DFT results

Crystal & Symmetry & Case & Method & Remark & Result & measured \\
\hline
MgLiSeH & R-3m, No. 166 & - & DFT-PBEsol & - & E_f -0.73 eV atom⁻¹ & - \\
NbSi4C5 & R3m, No. 160 & - & DFT-PBEsol & - & atomic volume 11.1 Å³/atom & - \\
CuCs2BrCl6 & I4/mmm, No. 139 & - & CAM-B3LYP & - & calculated minimum direct band gap 4.180 eV & - \\
NiCoCaGe2 & I-4m2, No. 119 & biaxially strained by -3% in the (001) plane & DFT-PBEsol & - & unit-cell parameter a 3.845 Å; lattice parameter c 10.46 Å; density ρ 6.511 g/cm³; avg. NN distance rNN 2.457 Å; minimum distance from Ca to its nearest neighbors 3.024 Å; first-shell Ca bond distance (max.) 3.244 Å & - \\
PdRuP & F-43m, No. 216 & - & r²SCAN+rVV10 & - & atomic volume 14.2 Å³/atom & - \\
CoFe8 & I4/mmm, No. 139 & - & PET-OMat-S (machine-learned potential) & - & atomic volume 11.5 Å³/atom & - \\
Ag5Au & C2/m, No. 12 & external pressure of 16 GPa & HSEsol & - & calculated VBM–CBM gap 0.00 eV & - \\
Lu2TiNbO7 & Cm & - & DFT-r2SCAN & - & Ti-site bond length averaged over the 4 nearest neighbours 1.897 Å & - \\
C12H12S4 & P2_1/c, No. 14 & external pressure of 1 GPa & DFT (LDA) & - & directionally averaged hole effective mass (harmonic mean) 0.675 m0 & - \\
Mg2Cd2S3Se & Pmm2 & - & CAM-B3LYP & - & strong-absorption onset (α = 10 μm⁻¹) 5.846 eV; reflectance at 589 nm 10.07 %; n(589 nm) 1.930; k at 589 nm 0.000; n(193 nm) 2.429; k at 193 nm 0.181 & - \\
In4BNAs4 & R3m, No. 160 & - & PET-OMat-S (machine-learned potential) & - & incompressibility 61 GPa & - \\
BaPbZr2O6 & Pmm2 & - & DFT-r2SCAN & - & E_f -3.20 eV atom⁻¹ & - \\
GaAu2Mg & Fm-3m, No. 225 & - & PET-OMat-S (machine-learned potential) & - & atomic volume 17.7 Å³/atom & GaAu2Mg (P63/mmc): volume 17.91 Å³/atom (297 K, diffraction) \\
Fe3MnHf4 & P4/mmm, No. 123 & external pressure of 4 GPa & DFT (LDA) & - & near-Fermi-level density of states (DOS, window half-width ≈ 0.2 eV) 0.638 states/eV per atom; max. atomic spin moment ms 0.000 μB & - \\
Ni4Cu5Sn3 & P3m1 & on the lattice of Ni4Cu5Al3 & DFT-PBEsol & - & near-Fermi-level density of states (DOS, window half-width ≈ 0.4 eV) 0.384 states/eV per atom & - \\
OsBaF6 & R-3, No. 148 & - & DFT-HSE06 & without LO-TO splitting & highest-frequency Γ mode without LO–TO splitting 638 cm-1 & - \\
W3NbSe5Te3 & P3m1, No. 156 & uniaxial [0001] strain of -3% & rVV10 & - & near-Fermi-level density of states (DOS, window half-width ≈ 0.4 eV) 0.271 states/eV per atom; total energy per atom referenced to zero strain 4.144 meV atom⁻¹; stress along the uniaxial loading direction (positive for tension) -2.041 GPa & - \\
Al2Ga4N5P & Cm, No. 8 & external pressure of 6 GPa & DFT (LDA) & doubtful: the gap is so narrow that the bands may be crossed or inverted & calculated VBM–CBM gap 0.13 eV & - \\
GaPd8Ni2 & C2/m, No. 12 & nonmagnetic calculation & DFT-PBEsol & - & near-Fermi-level density of states (DOS, window half-width ≈ 0.4 eV) 1.523 states/eV per atom; energy with respect to the ferromagnetically initialized state 56.61 meV per Ni atom & - \\
CuTa & P2_1/m, No. 11 & - & DFT-r2SCAN & - & atomic volume 14.8 Å³/atom & - \\
Bi2Sn2Mg & R-3m, No. 166 & - & OFR2 & - & atomic volume 29.1 Å³/atom & - \\
ordered Cs0.5K2.5P & P3m1, No. 156 & - & PBEsol+D3(BJ) & - & E_f -0.28 eV atom⁻¹ & - \\
GaY3O6 & Cmc2_1, No. 36 & biaxially strained by +1% in the (001) plane & PET-MAD-S 1.6 (machine-learned potential) & - & total energy per atom referenced to zero strain 2.231 meV atom⁻¹; average in-plane normal stress (+ tensile, − compressive) 2.631 GPa & - \\
ordered In0.75Ga0.25P & R-3m, No. 166 & external pressure of 6 GPa & TPSS & doubtful: the k-mesh, or the interpolation on it, may be too coarse & near-Fermi-level density of states (DOS, window half-width ≈ 0.2 eV) 0.448 states/eV per atom & - \\